At the DD-r²SCANH with spin-orbit coupling level, Cs₁₁La₁₃N₂Se₃S₂₀ (space group Pm) shows a calculated bandgap of 2.65 eV.
At the HSE level, CdSb₂O₄ (space group P4₂/mbc) shows a calculated bandgap of 3.71 eV.
According to HSE, SiI2 (space group P63/m) has a calculated bandgap of 1.87 eV.
According to HSE, delafossite copper scandium oxide (space group R3̄m) has a calculated bandgap of 3.60 eV. Measurements on it find an optical gap of 3.88 eV (3-layer polytype, powder, UV-vis absorption spectra).